TiMoRh3Co3 [P-4m2]
functional: PBEsol
lowest optical phonon frequency at Γ (imaginary shown as negative): 145.5 1/cm
ρph(300 K) in the ab plane: 11.65 micro-ohm cm
c-axis electron-phonon resistivity at 300 K: 17.27 micro-ohm cm
electron-phonon coupling constant λ: 0.240
electronic mean free path ℓ at 300 K: 8.825 nm

PtZn2Cu [Cmmm]
functional: HSE06
vt (polycrystal): 2.059 km/s
θD from elastic constants: 287.3 K

Zn4SSeTe2 [P3m1]
functional: HSE06
calculated Eg (direct): 1.350 eV
mh* (harmonic average over directions): 0.310 m_e

CuGa3P2S2 [P-4m2]
functional: r2SCAN
mh* (harmonic average over directions): 0.435 m_e

Pb4SnTe5 [R-3m]
functional: PBEsol
lowest optical phonon frequency at Γ (imaginary shown as negative): 32.90 1/cm
average lattice thermal conductivity at 300 K: 1.732 W m-1 K-1
κL perpendicular to c at 300 K: 1.687 W m-1 K-1
κph ∥ c at 300 K: 1.824 W m-1 K-1
isotopically pure lattice thermal conductivity κ_pure at 300 K, averaged over x, y and z: 1.738 W m-1 K-1
experiment: Pb0.8Sn0.2Te (alloy, Fm-3m): thermal conductivity 0.92 W/(m K) (295 K, less the electrons' part)

Ge2BiNbO6 [R3]
functional: r2SCAN
remark: doubtful: it includes the strain energy of another functional's geometry
ΔHf: -1.66 eV/atom

RbNaTeCl6 [P312], -2.4% uniaxial strain along [1-100]
functional: PBEsol
mean atomic volume: 33.0 Å^3/atom

Fe3GaAl2 [P4/mmm], -2.4% biaxial strain in the (001) plane
functional: HSE06
calculated band gap: 0.00 eV